Computed values

DFT (PBEsol) run on KSc₂CuO₄ (C2/m, monoclinic), at a pressure of 2 GPa finished: ΔV/V = -2.579 %
SevenNet-l3i5 (machine-learned potential) run on RuNi2Sn (Fm-3m) finished: volume = 13.8 A^3/atom
DFT (PBEsol) run on CdSnO3 (C2/m), -3.6% biaxial strain in the (001) plane finished: a-axis lattice constant = 13.44 Å, unit-cell edge length b = 3.171 Å, cell length c = 6.587 Å, crystallographic density Dx = 6.792 g/cc, mean nearest-neighbour distance = 2.053 Å, minimum distance from O to its nearest neighbors = 1.956 Å; vs lab value: unstrained CdSnO3 (perovskite type, Pnma): density = 7.615 g/cm³ (X-ray cell volume)
PET-OMat-S (machine-learned potential) run on PtPdSn8 (C222), -1% uniaxial strain along [100] finished: strain energy = 0.528 meV per atom, applied uniaxial stress (σ > 0 for tension) = -0.665 GPa
PBE+D3(BJ) run on W₂MoS₅Se (Cm, monoclinic), uniaxial strain ∥ [010]: -2% finished: a-axis lattice constant = 12.39 Å, unit-cell edge length b = 3.115 Å, cell length c = 9.558 Å, crystallographic density Dx = 7.388 g/cc, mean nearest-neighbour distance = 2.409 Å, minimum distance from W to its nearest neighbors = 2.392 Å
MACE-MPA-0 (machine-learned potential) run on ordered Hg₀.₂Mg₀.₈S₀.₆Se₀.₄ (R3m, rhombohedral) finished: K0 = 50 GPa
PBE+D3(BJ) run on simple cubic Sb, initially R3̄m (remark: doubtful) finished: electronic DOS in a window of about ±0.4 eV centered on the Fermi energy = 0.478 states/eV per atom
PBE0 run on 3R-WS₂ (R3m, rhombohedral), applied [11̄00]–[0001] shear of +2.4% finished: calculated VBM–CBM gap = 2.14 eV; vs lab value: unstrained WS2 (3R, R3m): optical gap = 2.07 eV
SevenNet-0 (machine-learned potential) run on NaAg4Bi2 (R-3m) finished: volume = 24.2 A^3/atom
DFT (PBE) run on ordered Ga₀.₇₅Al₀.₂₅P₀.₇₅As₀.₂₅ (Cm, monoclinic), (001)-plane biaxial strain: +2.4%, cell clamped out of plane finished: strain energy = 11.98 meV per atom, average in-plane stress (σxx + σyy)/2 (tensile > 0) = 3.662 GPa
r2SCAN meta-GGA run on PtGe₄ (Ccce, orthorhombic) finished: ΔHf = -0.05 eV atom⁻¹
DFT (PBE) run on InScO3 (P63/mmc) (remark: without LO-TO splitting) finished: maximum zone-center phonon frequency (no LO-TO splitting) = 612 1/cm
MEAM (force field) run on MnFeNi₆ (Cmmm, orthorhombic), (001) biaxial strain, ε = +3% finished: volume = 11.6 A^3/atom
DFT (PBE) run on KRuO₄ (I4₁/a, tetragonal) finished: a-axis lattice constant = 5.742 Å, cell length c = 13.06 Å, crystallographic density Dx = 3.150 g/cc, mean nearest-neighbour distance = 1.926 Å; vs lab value: a = 5.609, c = 12.991 Å (scheelite type, X-ray diffraction), density = 3.32 g/cm³
MACE-MPA-0 (machine-learned potential) run on MnFePd₃Ni₃ (P4mm, tetragonal), (001) biaxial strain, ε = -1.5% finished: strain energy = 3.395 meV per atom, average in-plane stress (σxx + σyy)/2 (tensile > 0) = -2.902 GPa
DFT (PBE) run on Ga₆AsN₅ (P31m, trigonal), (0001) biaxial strain, ε = -0.8% finished: ε⊥ (normal to the (0001) plane) = 0.358 %
DFT (PBE) run on YTaReZn (F4̄3m, cubic) finished: calculated VBM–CBM gap = 0.00 eV
DFT (PBE) run on Al₇N₄P₃ (R3m, rhombohedral) finished: calculated VBM–CBM gap = 0.00 eV
DFT (PBEsol) run on ordered In₀.₅Ga₀.₅P₀.₅Sb₀.₅ (Pm, monoclinic), uniaxial strain ∥ [100]: -1.5% finished: volume = 26.7 A^3/atom
PET-OMat-S (machine-learned potential) run on Ba₂TiNbO₆ (P4/mmm, tetragonal), (001) biaxial strain, ε = +1% finished: volume = 13.9 A^3/atom
DFT (PBE) run on sanmartinite (ZnWO₄) finished: a-axis lattice constant = 4.738 Å, unit-cell edge length b = 5.819 Å, cell length c = 4.978 Å, crystallographic density Dx = 7.579 g/cc, mean nearest-neighbour distance = 1.893 Å, β (conventional cell) = 90.88 deg; vs lab value: a = 4.68, b = 5.712, c = 4.933 Å (wolframite, powder x-ray diffraction, on the paper's own axes), density = 7.87 g/cm³
DFT (PBEsol) run on GeS (Fm3̄m, cubic), cell parameters taken from GeSe (remark: doubtful: the gap is so narrow that the bands may be crossed or inverted) finished: calculated VBM–CBM gap = 0.05 eV; vs lab value: unstrained GeS (Pnma): band gap = 1.77 eV (298 K)
MACE-MPA-0 (machine-learned potential) run on MgSiP₂ (R3̄m, rhombohedral) finished: volume = 16.6 A^3/atom; vs lab value: MgSiP2 (I-42d): volume = 20.65 Å³/atom (diffraction)
DFT (PBE) run on Bi2TiAlO6 (Fm-3m), at 3 GPa (remark: doubtful) finished: electronic DOS in a window of about ±0.2 eV centered on the Fermi energy = 0.344 states/eV per atom
DFT (PBEsol) run on AgCuIn₂Se₄ (I4̄, tetragonal) finished: volume = 25.7 A^3/atom
GFN1-xTB (tight binding) run on Nb2WMoS8 (Cm), -3.6% biaxial strain in the (100) plane, other dimensions held finished: electronic DOS in a window of about ±0.4 eV centered on the Fermi energy = 0.623 states/eV per atom
HSE06 hybrid DFT run on brucite-type MnH₂O₂ (remark: not the ground state) finished: net magnetic moment μ = 1.00 μB per atom
SevenNet-0 (machine-learned potential) run on tetragonal SrHfO₃ (I4/mcm, tetragonal) finished: volume = 13.9 A^3/atom
DFT (PBE) run on Ti₃Ta₂Pt₄Cu (P4mm, tetragonal) finished: volume = 15.7 A^3/atom
DFT (PBEsol) run on zinc-blende CdSe (F4̄3m, cubic), (111) biaxial strain, ε = -1.5% finished: strain energy = 3.809 meV per atom, average in-plane stress (σxx + σyy)/2 (tensile > 0) = -1.310 GPa
r2SCAN meta-GGA run on ordered Ge₀.₁₂₅Si₀.₈₇₅ (Pm, monoclinic) finished: volume = 20.4 A^3/atom
DFT (PBE) run on In2GaAlAs4 (Pmm2), +1.5% biaxial strain in the (100) plane finished: strain energy = 3.681 meV per atom, average in-plane stress (σxx + σyy)/2 (tensile > 0) = 1.563 GPa